Calculated properties

DFT-LDA gives a (001) film of MgZnO2 (about 12 Å thick ({110} on the underlying cubic axes), with Cu for the outermost Zn) (remark: doubtful) a vacuum work function of 6.24 eV.

r2SCAN+D3(BJ) gives a neutral Ti vacancy in a sheet of Hf2TiS6 (36-atom cell) (remark: doubtful) a vacuum work function of 6.78 eV.

GGA-PBEsol predicts that a selenium-on-sulfur substitution (site 1 of 3) in a sheet of FeNb₂S₆ (1-in-18 replacement) (remark: doubtful) has a vacuum work function of 5.63 eV.

EV93 gives a (001) film of MgZr (about 10 Å thick ({100} on the underlying cubic axes)) a vacuum work function of 3.31 eV.

HSE06 hybrid DFT gives a (1 1 0)-oriented C54 titanium disilicide surface (Fddd) (8.2 Å slab) a vacuum work function of 3.93 eV. In experiments on TiSi2 (Fddd), the work function is 4.53 eV (photoemission in ultrahigh vacuum).

r2SCAN meta-GGA predicts that a (1 0 0)-oriented TbPd₂Ge₂ surface (I4/mmm) (4.2 Å slab) has a vacuum work function of 4.39 eV.

r2SCAN+SOC gives a (0001)-oriented Mg₂Sc₂Ag₃ surface (R3̄m) (7.1 Å slab) (remark: doubtful) a vacuum work function of 3.72 eV.

HSE06 hybrid DFT predicts that a (0 0 1)-oriented LaRhIn₂ surface (Cmcm) (4.0 Å slab) has a vacuum work function of 3.46 eV.

GGA-PBEsol gives a slab model of the (010) surface of PdNi₂P (around 8 Å in thickness, indices relative to the ordered structure's axes, outermost Pd exchanged for Li) a vacuum work function of 3.56 eV.

GGA-PBEsol gives a (101̄1)-oriented Pt₂Au₃ surface (R3̄m) (4.9 Å slab) a vacuum work function of 5.82 eV.

GGA-PBEsol gives a (101̄0)-oriented Y₃Pt₂AuZn₃ surface (P6̄2m) (12.6 Å slab) a vacuum work function of 3.42 eV.

HSE06 hybrid DFT gives a (1 0 0)-oriented Sr₃Au₂In₇ surface (C2/m) (10.0 Å slab) a vacuum work function of 3.42 eV.

r2SCAN meta-GGA gives a (0 1 0)-oriented Ni₂AlP surface (P2₁/c) (13.6 Å slab) a vacuum work function of 4.75 eV.

HSE06 hybrid DFT gives a slab model of the (110) surface of AgZnTe₂ (thickness t ≈ 9 Å) a vacuum work function of 5.61 eV.

r2SCAN meta-GGA predicts that a (1 0 0)-oriented SrZnBiSb surface (I4/mmm) (6.7 Å slab) has a vacuum work function of 3.96 eV.

DFT-LDA predicts that the (11-20) surface of Ni2AuSn2 (P3m1) (6.4 Å film) has a vacuum work function of 4.61 eV.

rev-vdW-DF2 gives a sheet of ZnIn2S4 (R3m) (2 layers) (remark: doubtful) a vacuum work function of 4.04 eV.

HSE06 hybrid DFT gives the (100) surface of Ta2Nb (I4/mmm) (6.6 Å film) a vacuum work function of 3.94 eV.

r2SCAN meta-GGA predicts that the (10-10) surface of AgGa3Al (P63mc) (10.2 Å film) has a vacuum work function of 4.20 eV.

GGA-PBEsol gives a (112̄0)-oriented MgSc₂O surface (R3m) (6.4 Å slab) a vacuum work function of 3.13 eV.

WC gives a (101̄0)-oriented HfNiAuAl surface (P3̄m1) (3.7 Å slab) a vacuum work function of 3.73 eV.

r2SCAN+SOC predicts that a (0 1 0)-oriented Hf₃NbCN₂ surface (Imm2) (11.3 Å slab) has a vacuum work function of 3.13 eV.

GGA-PBEsol predicts that a (0 0 1)-oriented Ta₂AlO₆ surface (P4₂/mnm) (13.4 Å slab) has a vacuum work function of 4.78 eV.

r2SCAN meta-GGA predicts that a (1 1 0)-oriented ZrRhZnIn surface (F4̄3m) (6.9 Å slab) has a vacuum work function of 4.15 eV.